Calculated properties

When ordered Ta₀.₅Nb₀.₅N [P6̄] is calculated with DFT (PBE) (remark: doubtful: it includes the strain energy of another functional's geometry), the energy of formation is -1.16 eV/atom.
When Ni₃Pb₂Si₃P₆ [I4̄3m] is calculated with DFT (PBE), the volume is 17.6 Å³/atom.
When NaAg₄Bi₂ [R3̄m] (at the lattice parameters of NaAg₄Sb₂) is calculated with PBE+D3(BJ), the density of states within about 0.2 eV of the Fermi level is 0.284 states/eV per atom.
When elpasolite K₂NaAlF₆ is calculated with PET-MAD-S 1.6 (machine-learned potential), the volume is 13.2 Å³/atom. In the lab, it shows a volume of 13.36 Å³/atom (diffraction).
When Mo₃ReSe₈ [Pmm2] is calculated with optB88-vdW, the volume is 21.3 Å³/atom.
We ran DFT (PBE) on LiNbO3-type LiTaO₃ (+0.5% equibiaxial strain in (0001)) (remark: doubtful) and found that its mean electron mass is 1.00 m_e.
When Mo₃ReS₈ [P6̄m2] (-1.5% equibiaxial strain in (0001)) is calculated with PBE+D3(BJ), the strain normal to the (0001) plane is 0.845 %.
When Al₇As₆Sb [R3m] is calculated with DFT (PBEsol), the energy of formation is -0.37 eV/atom.
When Sc₂Ge₂Se₅ [P3̄m1] is calculated with MACE-MPA-0 (machine-learned potential) (remark: doubtful: it includes the strain energy of another functional's geometry), the energy of formation is -0.98 eV/atom.
When α-Ga₂O₃ [R3̄c] (pressure: 3 GPa) is calculated with GFN1-xTB (tight binding), the volume is 10.2 Å³/atom. Experiment gives Ga2O3 (C2/m) at ambient pressure a volume of 10.44 Å³/atom (273 K, diffraction).
We ran DFT (PBEsol) on Cu [Fm3̄m] and found that its elastic constant C44 is 91.03 GPa, its Poisson's ratio (Hill average) is 0.342, its longitudinal speed of sound in a polycrystal is 5.125 km/s, its transverse speed of sound in a polycrystal is 2.514 km/s and its elastic Debye temperature is 372.9 K. As measured, it has a C44 of 75.7 GPa (fcc), a Poisson's ratio of 0.343 (A1 (fcc)), a longitudinal speed of sound of 4.76 km/s (293 K, ultrasonic), a transverse speed of sound of 2.298 km/s (298 K) and a Debye temperature of 343 K (calorimetric, low temperature).
When AuInSe₂ [I4/mcm] is calculated with DFT (LDA) (remark: doubtful), the density of states within about 0.2 eV of the Fermi level is 0.267 states/eV per atom.
When CoAuNi2Si4 [Pm] (-3% biaxial strain in the (001) plane, other dimensions held) is calculated with PET-OMAD-S (machine-learned potential), the energy relative to the unstrained cell is 31.26 meV/atom and the mean in-plane stress, positive in tension is -14.20 GPa.
When Cu2O [Pn-3m] is calculated with DFT (PBEsol), the density is 6.269 g/cm³, the mean distance to the nearest neighbour is 1.833 Å, the lattice constant a is 4.232 Å and the mean distance from the Cu site to its 2 nearest neighbours is 1.833 Å. In experiments on it, the density is 6 g/cm³ (293 to 298 K) and a = 4.26 Å (cubic).
We ran DFT (PBEsol) on AgInSn₂ [P6̄m2] (-3% uniaxial deformation along [112̄0], cell otherwise fixed) (remark: doubtful) and found that its density of states within about 0.2 eV of the Fermi level is 0.423 states/eV per atom and its energy relative to the unstrained cell is 4.978 meV/atom.
We ran DFT (PBEsol) on W3Mo2N5 [P-6m2] (-0.8% uniaxial strain along [11-20]) and found that its volume is 10.0 Å³/atom.
We ran DFT (PBE) on Ca₆PSbCl₆ [P4/mmm] and found that its hole mass (harmonic mean over directions) is 0.403 m_e, its shear modulus (Hill average) is 23.41 GPa, its Young's modulus (Hill average) is 57.58 GPa, its elastic constant C11 is 81.75 GPa and its elastic constant C12 is 12.30 GPa.
We ran DFT (PBEsol) on La₂TiBiO₆ [P4/mmm] and found that its density of states within about 0.2 eV of the Fermi level is 0.593 states/eV per atom.
We ran DFT (PBE) on 4H-Ge (+2% equibiaxial strain in (0001)) and found that its mean in-plane stress, positive in tension is 2.545 GPa.
When Al3AsSb2 [I-4m2] is calculated with DFT (LDA), the mean electron mass is 0.10 m_e.
When ZrSn₃O₆ [P4/mmm] (at the lattice parameters of TiSn₃O₆) is calculated with DFT (PBEsol), the mean distance to the nearest neighbour is 2.145 Å and the mean distance from the Zr site to its 6 nearest neighbours is 2.000 Å.
When SnPt₂S₆ [P3̄1m] (-1% equibiaxial strain in (0001)) is calculated with GW (G0W0@PBE), the calculated smallest direct gap is 1.880 eV.
We ran DFT (PBEsol) on ordered Si₁.₅Ge₀.₅C [P3m1] (remark: doubtful: it includes the strain energy of another functional's geometry) and found that its energy of formation is 0.12 eV/atom.
We ran DFT (PBEsol) on Li2ZnZrH8 [P-1] (at 5 GPa) and found that its volume is 8.0 Å³/atom.